Computed values

Crystal & Space group & System & expt. & Method & Cell volume per atom [Å3/atom] \\
\hline
Ge (germanium) & - & at a pressure of 3 GPa & Ge (Fd-3m) at ambient pressure: volume 22.64 Å³/atom (298 K, diffraction) & Tersoff (force field) & 22 \\
wurtzite AlN & P63mc & at 3 GPa & AlN (P63mc) at ambient pressure: volume 10.43 Å³/atom (diffraction) & MEAM (force field) & 10 \\